Calculated properties

CeTe (Pm-3m)
functional: DFT (LDA)
DOS within ~0.2 eV of EF: 4.115 states/eV per atom
average electron speed at the Fermi level: 1.013 10⁵ m/s
near-EF spin polarization: 75.14 %
largest single-site spin moment (m_max): 0.964 Bohr magnetons
experiment: CeTe (Fm-3m): ordered moment = 0.3 μB (for Ce)

CaRuO3 (Pnma), (100) surface, 5.5 Å film
functional: DFT-r2SCAN
DOS within ~0.2 eV of EF: 0.621 states/eV per atom